{"formula": "wurtzite gallium(III) arsenide", "xc": "DFT (PBEsol)", "volume [Å^3/atom]": 23, "experiment": "GaAs (F-43m): volume = 22.59 Å³/atom (diffraction)"}
{"formula": "RuCo2Ni2Si10", "sg": "R3m", "case": "+2.4% biaxial strain in the (0001) plane", "xc": "PET-OMat-S (machine-learned potential)", "volume [Å^3/atom]": 14}
{"formula": "InPb", "sg": "Pm-3m", "xc": "PET-OMAD-S (machine-learned potential)", "volume [Å^3/atom]": 28}
{"formula": "HfGe3O8", "sg": "Pm", "xc": "DFT (PBEsol)", "volume [Å^3/atom]": 14}
{"formula": "hexagonal strontium digallide", "sg": "P6/mmm, #191", "case": "+0.8% [1-100] uniaxial strain", "xc": "DFT (r2SCAN)", "volume [Å^3/atom]": 26}
{"formula": "InGaAl4As6", "sg": "C222", "case": "+1.2% biaxial strain in the (001) plane", "xc": "DFT (PBEsol)", "volume [Å^3/atom]": 24}
{"formula": "GeSi3O8", "sg": "P3", "xc": "MACE-MPA-0+D3(BJ) (machine-learned potential)", "volume [Å^3/atom]": 16}
{"formula": "tetragonal ZrNbN₂", "sg": "P4/mmm, #123", "case": "(001) in-plane biaxial strain of -4.5%", "xc": "revPBE", "volume [Å^3/atom]": 11}
{"formula": "Li2TaNbO6", "sg": "R3", "case": "-2% uniaxial strain along [0001]", "xc": "PET-OMat-S (machine-learned potential)", "volume [Å^3/atom]": 11}
{"formula": "monoclinic Mn₂ZnS₃", "sg": "C2/c, #15", "xc": "DFT (PBEsol)", "remark": "not the ground state", "volume [Å^3/atom]": 16}
{"formula": "tetragonal RhAl₃", "sg": "P4/mmm, #123", "xc": "DFT (PBE)", "volume [Å^3/atom]": 15}
{"formula": "rock salt hafnium mononitride", "xc": "r²SCAN+SOC", "volume [Å^3/atom]": 12, "experiment": "volume = 11.53 Å³/atom (diffraction)"}
{"formula": "orthorhombic Co₂NiSi₆", "sg": "Cmcm, #63", "xc": "MACE-MPA-0 (machine-learned potential)", "volume [Å^3/atom]": 13}
{"formula": "monoclinic HfZrSi₈C₁₀", "sg": "Cm, #8", "xc": "PET-OMat-S (machine-learned potential)", "volume [Å^3/atom]": 12}
{"formula": "trigonal magnesium orthosilicate", "sg": "P-3m1, #164", "xc": "PET-OMat-S+D3(BJ) (machine-learned potential)", "volume [Å^3/atom]": 10, "experiment": "Mg2SiO4 (Pnma): volume = 10.31 Å³/atom (77 K, diffraction)"}
{"formula": "hexagonal mercury(II) oxide", "case": "(0001) in-plane biaxial strain of -0.75%", "xc": "PBE+D3(BJ)", "volume [Å^3/atom]": 17, "experiment": "unstrained HgO (Imm2): volume = 16.13 Å³/atom (diffraction)"}